PBE run on LaNbO4 (P-4m2) finished: volume = 12.8 Å³ per atom; vs expt.: LaNbO4 (C2/c): volume 13.85 Å³/atom (diffraction)
PET-OMAD-S (machine-learned potential) run on molybdenum vanadium niobium carbide MoV₂NbC₄ (Pmm2, orthorhombic), at 5 GPa finished: volume = 9.7 Å³ per atom
GFN1-xTB (tight binding) run on PbSi5C6 (P3m1), -1.6% biaxial strain in the (10-10) plane finished: volume = 11.9 Å³ per atom
PBE run on holmium rhodium cobalt phosphide Ho₂Rh₆Co₆P₇ (P-3, trigonal) finished: volume = 13.5 Å³ per atom
PBEsol run on hafnium niobium titanium oxide HfNbTi₂O₈ (Cm, monoclinic), +1.5% biaxial strain in the (001) plane finished: volume = 13.2 Å³ per atom
MACE-MPA-0 (machine-learned potential) run on ordered Ge₀.₂₅Si₀.₇₅O₂ (P3m1, trigonal) finished: volume = 18.2 Å³ per atom
PET-OMat-S (machine-learned potential) run on potassium arsenide K₃As (Fm-3m, cubic), -1% biaxial strain in the (110) plane finished: volume = 33.9 Å³ per atom; vs expt.: unstrained K3As (P63/mmc): volume 36.99 Å³/atom (diffraction)
rVV10 run on ordered Sn₀.₅Ge₀.₅S₀.₂₅Se₀.₇₅ (Pm, monoclinic) finished: volume = 26.2 Å³ per atom